As measured, SrNi2As2 (I4/mmm) has a = 4.137, c = 10.188 Å (ThCr2Si2-type tetragonal, single crystal, 124 K, single-crystal x-ray diffraction). DFT-PBE gives SrNi2As2 (I4/mmm) a unit-cell parameter a of 4.155 angstrom and a unit cell dimension c of 10.64 angstrom.
DFT-PBEsol predicts that α-Sr2VO4 (001) (thickness t = 19.2 Å) (remark: doubtful: it includes the strain energy of another functional's geometry) has a surface energy per unit area of 0.69 J/m².
PW91 gives the (110) surface of TiRuO4 (I41md) (9.3 Å film) (remark: doubtful: it includes the strain energy of another functional's geometry) a surface energy per unit area of 1.20 J/m².
In experiments on Sn3N4 (Fd-3m), the ionisation energy is 5.9 eV (film). DFT-HSE06 gives β-tin nitride (0001) (P63/m, no. 176) (thickness t = 8.6 Å) an ionization potential of 6.38 eV.
DFT (LDA) predicts that TiAsTe (100) (Immm, no. 71) (thickness t = 5.3 Å) has a work function of 4.43 eV.
DFT-r2SCAN predicts that Ca2AsCl (P3m1, no. 156) has a unit-cell parameter a of 4.362 angstrom and a unit cell dimension c of 7.292 angstrom.
DFT-PBEsol predicts that Sn4Si7Ge (Cm, no. 8) has an average distance from Si to its 4 nearest neighbors of 2.479 angstrom and an average distance from Ge to its 4 nearest neighbors of 2.525 angstrom.
DFT (LDA) gives the (100) face of TiSiO4 (titanium orthosilicate) (Cmmm, no. 65) (thickness t = 9.4 Å) an E_vac − E_CBM of 7.19 eV.
DFT-PBEsol predicts that the (100) surface of FeCoB2 (Pmn21) (4.5 Å film) has a work function of 4.97 eV.
DFT (LDA) predicts that a neutral S-on-C antisite in Ga2CS (R3m) (28-atom cell, from the pure elements) (remark: doubtful: it includes the strain energy of another functional's geometry) has a formation energy of -1.37 eV.
PBE+D3(BJ) predicts that a sheet of NiTiCl6 (R3) (1 layer) has a computed E_gap of 1.35 eV.
r2SCAN+D3(BJ) gives a 2D form of GeAsSe (Pnna, no. 52) (1 layer thick) an avg. NN distance rNN of 2.390 angstrom, a geometric thickness (center to center of the outermost atoms) of 3.384 angstrom, a unit-cell parameter a of 5.040 angstrom and a lattice parameter b of 10.21 angstrom.
DFT (LDA) gives a neutral Nb vacancy in Nb3CN2 (R32) (24-atom cell) (remark: doubtful: the average over energy may be far from the value at the Fermi level itself, and can even change the other way) an electronic density of states near the Fermi level (within about 0.4 eV) of 0.401 states/eV per atom.
DFT-PBEsol gives the (100) surface of Li2CaSiO4 (I-42m) (12.6 Å film) an avg. NN distance rNN of 1.793 angstrom, an extent of the slab's atomic coordinates along the surface normal of 11.88 angstrom and a shortest interatomic contact of 1.623 angstrom.
PET-MAD-S 1.6 (machine-learned potential) gives Cd2Zn3Se4Te (Imm2) an atomic volume of 26.2 Å3/atom.
rSCAN predicts that Ta4Fe4Bi3Sb (P-43m, no. 215) has an atomic volume of 18.1 Å3/atom.